AlBNP (P3m1, trigonal) was studied in PET-MAD-S 1.6+D3(BJ) (machine-learned potential) (remark: without LO-TO splitting), where its highest-frequency Γ mode without LO–TO splitting equals 810 cm^-1. Within DFT (PBEsol), zinc-blende ZnO (+1% uniaxial strain along [001]) is found to have a calculated E_g^dir of 0.602 eV. Experiment gives unstrained ZnO (zinc blende, F-43m) a band gap of 3.27 eV. WSi (P-6m2) was studied in DFT (PBE), where its near-Fermi-level density of states (DOS, window half-width ≈ 0.2 eV) equals 0.324 states/eV per atom and its average electron speed at the Fermi level equals 4.880 10⁵ m/s. Within HSE06@PBE, Na2O (Fm-3m) (at 10 GPa) is found to have a calculated E_g^dir of 4.177 eV. Within DFT (PBE), CuAg3I4 (P-43m) is found to have an aggregate compressional wave velocity V_P of 2.676 km s⁻¹, a transverse wave speed c_T in a polycrystalline solid of 1.181 km s⁻¹ and a Debye characteristic temperature from elastic data of 122.0 K. CsBr (Pm-3m, cubic) (on the lattice of CsCl) was studied in PET-OMAD-S (machine-learned potential), where its aggregate compressional wave velocity V_P equals 3.046 km s⁻¹, its transverse wave speed c_T in a polycrystalline solid equals 1.692 km s⁻¹ and its Debye characteristic temperature from elastic data equals 173.9 K. Experimentally, unstrained CsBr (CsCl type, Pm-3m) has a longitudinal speed of sound of 2.478 km/s (single crystal, 298 K, Hill average of single-crystal constants, ultrasonic pulse), a transverse speed of sound of 1.413 km/s (single crystal, 286 K, Hill average of single-crystal constants, ultrasonic pulse) and a Debye temperature of 130 K (calorimetric). Within DFT (PBE), LiCu2P2 (I4/mmm, tetragonal) is found to have a mean atomic volume of 15 Å³/atom. Experiment gives it a volume of 14.43 Å³/atom (diffraction). AgNCO (R3m, rhombohedral) was studied in PET-OMAD-S (machine-learned potential), where its mean atomic volume equals 15 Å³/atom.